Simulation summary

Experimentally, Ba0.5Sr0.5TiO3 (alloy, Pm-3m) has an optical gap of 3.2 eV (film, spin-coated at 8000 rpm on Si(100), annealed 850 C, reflectance Tauc plot). Ti2SrBaO6 [R3m] (-2% biaxial strain in the (0001) plane) was studied in r²SCANh, where its calculated energy band gap equals 3.2 eV.

Within r2SCAN meta-GGA, WNbTa2C4 [P-6m2] (-3% biaxial strain in the (0001) plane) is found to have a density of states within about 0.2 eV of the Fermi energy of 0.598 states/eV per atom, an energy relative to the unstrained structure of 47.51 meV atom⁻¹ and a mean in-plane stress σ_∥ (positive = tensile) of -23.52 GPa.

In experiments on In3Ni2 (P-3m1) at ambient pressure, the volume is 17.65 Å³/atom (diffraction). Within DFT (PBE), In3Ni2 [P-3m1] (at 16 GPa) is found to have a volume of 16 Å³/atom.

Ta3HfSi4 [Pmma] was studied in DFT-LDA, where its E_f equals -0.3 eV per atom.

In the lab, Co (Im-3m) shows a saturation moment per atom of 1.41 μB (bcc). Within r2SCAN meta-GGA, Co [Im-3m] is found to have a magnetization M of 1.9 μB per atom.

Within DFT (PBE), GeSi2N4 [P2_1/m] (-1.5% biaxial strain in the (001) plane) is found to have a calculated minimum vertical band gap of 3.987 eV.

In2NAs [P3m1] (-1% biaxial strain in the (0001) plane) was studied in DFT (PBEsol), where its out-of-plane strain ε_⊥ for the (0001) orientation equals 0.696 %.

Ge2BiSb3S8 [C222] was studied in DFT (PBE), where its E_f equals -0.2 eV per atom.